* Ti<sub>3</sub>Se<sub>2</sub>O<sub>4</sub> [C2, monoclinic]: SCAN (remark: doubtful: it includes the strain energy of another functional's geometry) formation energy -2.45 eV per atom
* GaAlP<sub>2</sub> (gallium aluminum phosphide) [P3m1, trigonal], +2% uniaxial strain along [1-100], other dimensions held: PET-OMAD-S (machine-learned potential) E<sub>strain</sub> 3.434 meV per atom, stress along the uniaxial loading direction (positive for tension) 2.718 GPa
* β-Si<sub>3</sub>N<sub>4</sub> [P6<sub>3</sub>/m, hexagonal]: PBEsol static dielectric constant ε<sub>0</sub> 8.2; vs measured: static permittivity 7.9 (ceramic, hot-pressed, at 10 GHz)
* InAlSe<sub>3</sub> (indium aluminum selenide) [Cm, monoclinic]: optB88-vdW electron effective mass m* 0.36 m₀
* TiCrCo2Sb2 [R3m]: vdW-DF total magnetic moment per atom 0.33 μ_B/atom
* CeSb (cerium antimonide) [Fm-3m, cubic], +2% biaxial strain in the (001) plane: PBE average Fermi velocity 0.611 10⁵ m/s, highest spin magnetic moment among all atomic sites 0.721 μB; vs measured: unstrained CeSb (magnetically ordered phases, Fm-3m): ordered moment 2 μB (for Ce, quoted from earlier experiments)
* In<sub>2</sub>GaBP<sub>4</sub> [Pm, monoclinic]: PBE0@PBE calculated smallest direct gap 1.617 eV
* Si5C3Ge2 [R3m], -1% biaxial strain in the (0001) plane: GFN1-xTB (tight binding) D(E) averaged from about 0.2 eV below to about 0.2 eV above E<sub>F</sub> 0.203 states/eV per atom
* SnSiGe2 [P-4m2], +2.4% uniaxial strain along [001]: PET-MAD-S 1.6 (machine-learned potential) (remark: without LO-TO splitting) maximum zone-center phonon frequency (no LO-TO splitting) 376 cm^-1
* Pd-Ni compound Pd<sub>4</sub>Ni<sub>3</sub> [R-3m, rhombohedral], +3% biaxial strain in the (0001) plane, other dimensions held: PBEsol D(E) averaged from about 0.2 eV below to about 0.2 eV above E<sub>F</sub> 1.661 states/eV per atom, spin polarization ratio near the Fermi energy -71.75 %, highest spin magnetic moment among all atomic sites 0.945 μB, E<sub>strain</sub> 31.74 meV per atom, mean in-plane stress (negative in compression) 11.88 GPa
* Pb<sub>2</sub>ZrSnO<sub>6</sub> (lead zirconium tin oxide) [R3m, rhombohedral], -0.75% uniaxial strain along [0001]: HSE06@PBE calculated E<sub>g</sub> 4.44 eV
* Sr<sub>2</sub>ZrTiO<sub>6</sub> (strontium zirconium titanium oxide) [P4/mmm, tetragonal]: PBE calculated E<sub>g</sub> 1.87 eV
* w-BN, +3% uniaxial strain along [0001]: PBE V/N 6.1 Å³ per atom; vs measured: unstrained BN (F-43m): volume 5.91 Å³/atom (diffraction)
* ZrWSi2 [Pmmm], at 3 GPa: r2SCAN unit-cell edge length a 3.515 angstrom, length of lattice vector b 3.885 angstrom, lattice parameter c 4.608 angstrom, calculated density 8.740 g cm⁻³, mean NN distance 2.620 angstrom
* PdTe<sub>2</sub> (palladium telluride), two-dimensional (2D) nanosheet, -2% biaxial strain in its plane: HSE06@PBE EA 3.69 eV
* TmVB2 [P63/mmc]: PBE V/N 13.6 Å³ per atom
* NaBrF [I4/mmm, tetragonal]: PET-MAD-S 1.6+D3(BJ) (machine-learned potential) V/N 18.8 Å³ per atom
* KSrVO4 [Pnma], +3% biaxial strain in the (100) plane, other dimensions held: PBE (remark: doubtful) electron effective mass m* 5.00 m₀
* AlCu [R-3m], -1% biaxial strain in the (0001) plane: PBE D(E) averaged from about 0.2 eV below to about 0.2 eV above E<sub>F</sub> 0.325 states/eV per atom, average Fermi velocity 9.011 10⁵ m/s
* rhombohedral sodium hexafluorobismuthate [R3̄, No. 148]: PBEsol formation energy -2.17 eV per atom
* vacancy-ordered double perovskite Rb<sub>2</sub>TeCl<sub>6</sub> [Fm-3m, cubic], -2.4% biaxial strain in the (001) plane: LDA harmonic mean of the directional hole effective masses 1.136 m₀, E<sub>strain</sub> 4.994 meV per atom, mean in-plane stress (negative in compression) -1.025 GPa
* MnAsS [Pnma, orthorhombic]: WC (remark: not the ground state) D(E) averaged from about 0.4 eV below to about 0.4 eV above E<sub>F</sub> 0.475 states/eV per atom, spin polarization ratio near the Fermi energy 2.20 %, highest spin magnetic moment among all atomic sites 3.802 μB
* TiS<sub>2</sub> (titanium sulfide) [P6<sub>3</sub>/mmc, hexagonal], -1.5% uniaxial strain along [0001], other dimensions held: GFN1-xTB (tight binding) (remark: doubtful: it relaxed to a cell whose proportions differ from the given one's by over 8%; without LO-TO splitting) maximum zone-center phonon frequency (no LO-TO splitting) 369 cm^-1
* GaAl<sub>2</sub>P<sub>3</sub> (gallium aluminum phosphide) [P3m1, trigonal], -1% biaxial strain in the (11-20) plane: PBEsol strain along the (11-20) plane normal 0.652 %